Simulation summary

| Formula | Symmetry | System | experimental value | Functional | Atomic volume [Å³/atom] |
|---|---|---|---|---|---|
| monoclinic Rb2YBiTe4 | P2/m | - | - | PET-OMat-S (machine-learned potential) | 39.1 |
| L12 TiCo3 | Pm-3m | +2.4% biaxial strain in the (110) plane | unstrained TiCo3 (Pm-3m): volume 11.38 Å³/atom (diffraction) | PET-OMat-S (machine-learned potential) | 11.8 |
| orthorhombic gallium phosphide | Cmc2_1 | - | GaP (F-43m): volume 20.24 Å³/atom (diffraction) | DFT-PBEsol | 20.1 |
| ZrRuNiIn | F-43m | - | - | DFT-HSE06 | 16.1 |
| rhombohedral cadmium cyanamide | R-3m | +1% biaxial strain in the (0001) plane | unstrained CdCN2 (R-3m): volume 13.10 Å³/atom (diffraction) | rev-vdW-DF2 | 13.7 |
| trigonal HgZn7S6Te2 | P3m1 | - | - | DFT-r2SCAN | 22.5 |
| CsTl2NbSe4 | I-42m | - | - | DFT-PBEsol | 32.7 |
| tetragonal Fe8In | I4/mmm | - | - | PET-OMat-S (machine-learned potential) | 12.5 |
| orthorhombic TaVMo2 | Cmmm | - | - | PET-OMat-S (machine-learned potential) | 15.8 |
| tetragonal LiSr2AgO4 | P4/mmm | - | - | HSE03+SOC | 13.8 |
| tetragonal FeCuN | P4/nmm | - | - | DFT-PBEsol | 9.6 |
| hexagonal AlNb2B6 | P6/mmm | - | - | DFT-HSE06 | 8.8 |
| cubic BaLaAuGa | F-43m | - | - | DFT (LDA) | 27.1 |
| tetragonal Ba2P | I4/mmm | - | - | PET-MAD-S 1.6 (machine-learned potential) | 35.3 |
| orthorhombic PbSi7C2Ge6 | Imm2 | +0.8% uniaxial strain along [001] | - | DFT (LDA) | 18.1 |
| trigonal Mg6IrRh2 | P-3m1 | - | - | DFT-HSE06 | 16.5 |